ZrSnSe4 (zirconium tin selenide) (space group P2/m), atomically thin sheet, 1 layer | r2SCAN+D3(BJ)+SOC | electron work function: 6.07 eV
GeSi2N4(010) surface (space group P2_1/m), 7.4 Å film | PBE0@PBE | calculated bandgap energy: 3.10 eV
Sc2Se3 (space group Pnma), (010) surface, 7.6 Å film | PBE | ionization potential: 6.15 eV
wurtzite cadmium(II) telluride | HSE03 | calculated bandgap energy: 1.45 eV [experiment: CdTe (P63mc): band gap = 1.47 eV (film, UV-Vis absorption)]
ordered K0.5Rb1.5Pd3Te4 (space group C2) | WC | calculated bandgap energy: 0.45 eV
zincblende aluminum monophosphide (space group F-43m) | SevenNet-0 (machine-learned potential) | average volume per atom: 20.8 Å3/atom
InGa4As3Sb2 (space group Cm), (010) surface, 6.3 Å film | LDA (remark: doubtful: the gap is so narrow that the bands may be crossed or inverted) | calculated minimum direct band gap: 0.495 eV
rocksalt tantalum(IV) carbide (space group Fm-3m) | r2SCAN+SOC | bulk modulus B: 340 GPa [experiment: bulk modulus = 330 GPa]
ordered Hf0.5Zr0.5AsBr (space group P2/m), atomically thin sheet, 1 layer | PBE+D3(BJ) | formation energy from the elements: -0.81 eV per atom
BiSrS2F, neutral V_S (5-fold site) in a sheet, 20-atom cell | optB86b-vdW (remark: doubtful) | calculated widest gap in the density of states around E_F: 0.252 eV
Ni-Cu-Al compound NiCuAl2 (space group Imm2), (100) surface, 6.9 Å film | PBE (remark: doubtful: it includes the strain energy of another functional's geometry) | surface formation energy: 1.42 J/m^2
Mg-Cu-Sn compound MgCu2Sn (space group P6_3/mmc), Bi_Sn, 1 in 6 | PBE | N(E) within ~0.4 eV of E_F: 0.301 states/eV per atom
MnCoS2 (manganese cobalt sulfide) (space group R-3m) | MACE-MPA-0 (machine-learned potential) | bulk modulus B: 82 GPa
ReTa3S4Te4 (space group Pm) | r2SCAN+rVV10 (remark: doubtful) | N(E) within ~0.4 eV of E_F: 0.383 states/eV per atom
InAlO3 (space group P1) | PBE | a: 3.131 Å | cell parameter along the b axis: 6.267 Å | c lattice constant: 6.470 Å
platinum monosilicide, (100)-oriented film, about 11 Å thick, with Ge for the outermost Si | PBEsol | electron work function: 4.82 eV
CuSnO2 (copper tin oxide) (space group P4mm), atomically thin sheet, 1 layer | rev-vdW-DF2 (remark: doubtful) | electron work function: 5.24 eV
L10 NiPd(110) surface (space group P4/mmm), 5.6 Å film | PBEsol | mean NN distance: 2.535 Å | slab thickness d between the centres of the outermost atoms: 3.822 Å | shortest interatomic contact: 2.486 Å
In2AlNP2 (space group Pm) | PBEsol | average volume per atom: 19.6 Å3/atom
A15 AlMo3 (space group Pm-3n), neutral V_Al, 32-atom cell, Mo-rich | PBEsol | ΔE_f: 2.89 eV
LaTeF(100) surface (space group P4/nmm), 6.4 Å film | PBE+D3(BJ) | ionization potential: 4.16 eV
Ti2HfCN2 (space group P-3m1), neutral N interstitial, 24-atom cell, from the pure elements | PBEsol | ΔE_f: 2.53 eV
Ta-Mo compound TaMo (space group Cmmm) | RPBE (remark: doubtful: it includes the strain energy of another functional's geometry) | formation energy from the elements: -0.09 eV per atom
ordered CdS0.5Se0.5(11-20) surface (space group P3m1), 6.4 Å film | HSEsol | calculated minimum direct band gap: 2.714 eV